Calculated properties

Compound  Space group  Case  Functional  Remark  Calculated direct gap E_g,dir [eV]  experimental value
Mg₂ZnO₃  P3̄m1  under biaxial strain of +2% in the (0001) plane  PBE0@PBE  -  4.878  -
ScAl₃N₄  Pm3̄m  external pressure of 4 GPa  PW91  -  2.076  -
MgPb₃ZnTe₅  Cm  -  DFT (PBE)  -  0.598  -
AlSb  -  -  HSE06@PBE  -  1.967  smallest direct gap = 2.22 eV (300 K)
Cs₂NaInF₆  Fm3̄m  -  PBE0  -  8.653  -
CdZnTe₂  P4̄m2  -  HSE06@PBE  -  1.450  -
matlockite-type SrFBr  P4/nmm  -  HSE06@PBE  -  6.402  -
SnSiO₄  I4₁md  -  r²SCAN0  -  5.558  -
CePbAl2O6  R32  -  HSE06 hybrid DFT  -  1.212  -
monoclinic HfO₂  -  -  mBJ  -  5.726  smallest direct gap = 5.61 eV (monoclinic, powder, 300 K, diffuse reflectance)
rhombohedral LiNbO₃  R3c  -  PBE0@PBE  -  6.188  smallest direct gap = 3.9 eV (single crystal, 298 K, direct transition)
CuInF₄  C2/m  under biaxial strain of -1.6% in the (001) plane  r2SCAN meta-GGA  doubtful: the gap is so narrow that the bands may be crossed or inverted  0.132  -